MS2 gives O substituting for N (next to 6 Hf) in Hf3ZrC2N2 (space group Pmm2) (25% O) a near-Fermi-level density of states (DOS, window half-width ≈ 0.4 eV) of 0.215 states/eV per atom.

r²SCAN+SOC gives Th2SiGe (space group #26) (remark: doubtful: it includes the strain energy of another functional's geometry) a formation enthalpy of -0.8 eV/atom.

DFT (PBE) predicts that ZnCd3Se3S (space group #6) has a bulk modulus K of 49 GPa.

PW91 gives the (10-10) face of WN (space group #186) (t_film = 10.0 Å) (remark: doubtful: it includes the strain energy of another functional's geometry) a surface energy per unit area of 0.9 J/m2.

DFT (PBEsol) gives the (10-10) surface of wurtzite InSb (space group P63mc) (8.0 Å film) a ⟨dNN⟩ of 2.791 Å, a height difference between the highest and lowest nuclei in the film of 5.962 Å and a smallest interatomic separation of 2.757 Å.

PET-OMat-S (machine-learned potential) predicts that PtCo2Fe (space group #12) has a bulk modulus K of 124 GPa.

MACE-MPA-0 (machine-learned potential) gives the (100) face of Ni2GeSi (space group #31) (t_film = 5.1 Å) a surface energy per unit area of 1.6 J/m2.

SevenNet-0 (machine-learned potential) predicts that the neutral point defect V(Ge) (site 2 of 7) in Ge7Si (space group #31) (32-atom cell, Ge-rich growth conditions) has a defect formation enthalpy ΔHf of 1.9 eV.

DFT (PBE) predicts that the (11-20) face of AlZnScO4 (space group #160) (t_film = 6.4 Å) has an ionization potential (IP) of 5.9 eV.

DFT (PBE) gives the (110) face of PdCoFe2 (space group #123) (t_film = 3.8 Å) an electron work function of 4.6 eV.

DFT (PBEsol) gives the (100) face of CuYAs2 (space group #129) (t_film = 5.8 Å) an electron work function of 4.4 eV.

r2SCAN meta-GGA gives SbNiO3 (space group #146) a maximum local spin moment of 1.616 μB.

In experiments on GaSe (P-6m2), the volume is 24.14 Å³/atom (diffraction). PET-OMat-S+D3(BJ) (machine-learned potential) gives ε-GaSe a V/N of 24 Å^3/atom.

DFT (PBEsol) predicts that the neutral point defect V(Ca) in C15 Pt2Ca (24-atom host supercell) has a near-Fermi-level density of states (DOS, window half-width ≈ 0.4 eV) of 0.543 states/eV per atom.

DFT (PBEsol) gives AlWN2 (space group #156) a near-Fermi-level density of states (DOS, window half-width ≈ 0.2 eV) of 0.664 states/eV per atom, a mean magnitude of the group velocity on the Fermi surface of 2.457 10⁵ m/s, a GH of 103.0 GPa, an E_VRH of 272.3 GPa, an elastic stiffness c11 of 389.0 GPa and an elastic stiffness c12 of 159.8 GPa.

DFT-LDA predicts that NbTa3As4P4 (space group #8) (remark: doubtful: it includes the strain energy of another functional's geometry) has a mixing energy relative to NbAsP and TaAsP in the Cm structure of 3.632 meV/atom.

RPBE predicts that Pt (remark: doubtful) has a near-Fermi-level density of states (DOS, window half-width ≈ 0.4 eV) of 1.502 states/eV per atom.

DFT (PBE) gives TiWMoNi (space group F-43m) a softest optical mode frequency at q = 0 (negative if unstable) of 139.9 cm-1.

DFT (PBE) gives GaAl3P4 (space group #215) a V/N of 21 Å^3/atom.

DFT (PBE) predicts that the neutral point defect V(O) (site 3 of 3) in Zr3HfO8 (space group #71) (24-atom host supercell) has an average nearest-neighbor outward relaxation at the defect site of 0.006 Å and a maximum displacement of a host atom from its unrelaxed position of 0.048 Å.

DFT (PBEsol) gives MoWN2 (space group #156) (remark: without LO-TO splitting) an ω_max(Γ) of 740 cm-1.

r²SCAN+D3(BJ) gives a 2D sheet of Ge5SiAsP5 (space group #8) (1 ML) (remark: doubtful) an electron affinity (EA) of 4.0 eV.

r²SCAN+rVV10 gives a sheet of VNi3Te8 (space group C2/m) (1 layer) (remark: doubtful: it includes the strain energy of another functional's geometry) a formation enthalpy of -0.1 eV/atom.

SevenNet-l3i5 (machine-learned potential) gives the neutral point defect V(O) (site 2 of 4) in Zn5CdO6 (space group #146) (24-atom supercell, elemental reference states) a defect formation enthalpy ΔHf of 3.4 eV.

Measurements on bulk Si (crystalline, Fd-3m) find a band gap of 1.1 eV. DFT-LDA gives the (001) face of beta-tin Si (t_film = 5.3 Å) a calculated bandgap energy of 0.0 eV.

r2SCAN meta-GGA predicts that Ga5N2P2As (space group R3m) has a near-Fermi-level density of states (DOS, window half-width ≈ 0.2 eV) of 0.056 states/eV per atom.

vdW-DF-cx predicts that the (100) surface of LiAgSe (space group P21) (12.3 Å film) (remark: doubtful: it includes the strain energy of another functional's geometry) has a surface energy per unit area of 0.6 J/m2.

r²SCAN+rVV10 gives a 2D sheet of CaSiTe3 (space group #160) (2 monolayers) a near-Fermi-level density of states (DOS, window half-width ≈ 0.2 eV) of 0.646 states/eV per atom.

DFT (PBE) gives the neutral point defect V(Cd) in a sheet of TiNiCdTe4 (28-atom host supercell) (remark: doubtful) an electron work function of 4.6 eV.

DFT-LDA predicts that the (110) face of ScNaCs2F6 (space group #225) (t_film = 9.1 Å) has an electron affinity (EA) of 2.0 eV.

DFT (PBEsol) gives the neutral point defect V(Mg) in half-Heusler BiCuMg (24-atom host supercell) a near-Fermi-level density of states (DOS, window half-width ≈ 0.4 eV) of 0.217 states/eV per atom.

HSE06 hybrid DFT predicts that SnHfScKO6 (space group #6) has a calculated bandgap energy of 4.1 eV.